Within DFT (PBE), B20 ruthenium monosilicide is found to have a calculated energy band gap of 0.2 eV. Measurements on RuSi (P213) find a band gap of 0.26 eV (electrical transport).
Within DFT (PBE), Hf3TaW2N6 (space group P-6) is found to have a calculated energy band gap of 0.0 eV.
orthorhombic Ag5Cl3I2 (space group Immm, #71) was studied in GFN1-xTB (tight binding), where its calculated energy band gap equals 1.6 eV.
tetragonal Cs3BrI2 (space group P4/mmm, #123) was studied in HSE06@PBE, where its calculated energy band gap equals 4.9 eV.
Within vdW-DF, the orthorhombic MnCo3 (1 1 0) surface (space group Pmmm, #47) (film 8.1 angstroms in thickness) is found to have a calculated energy band gap of 0.0 eV.
the tetragonal Al5P4As (1 0 0) surface (space group I-4, #82) (film 8.8 angstroms in thickness) was studied in HSE06 hybrid DFT, where its calculated energy band gap equals 1.2 eV.
orthorhombic MnCoP (space group Pnma, #62) was studied in PW91, where its calculated energy band gap equals 0.0 eV.
A nanosheet of In3Ga3Se2STe3 was studied in PW91, where its calculated energy band gap equals 0.3 eV.
GeSi2 (space group P3m1) was studied in GLLB-SC, where its calculated energy band gap equals 0.9 eV.
the hexagonal barium sulphide (11-20) surface (space group P63/mmc, #194) (film 6.6 angstroms in thickness) was studied in r2SCAN meta-GGA, where its calculated energy band gap equals 1.9 eV. Measurements on bulk BaS (Fm-3m) find a band gap of 3.88 eV.
triclinic InGa2Al3As4P2 (space group P1, #1) was studied in DFT (PBE), where its calculated energy band gap equals 1.0 eV.
the monoclinic Ga2GeSiO7 (0 1 0) surface (space group Cm, #8) (film 8.1 angstroms in thickness) was studied in DFT (PBE), where its calculated energy band gap equals 1.9 eV.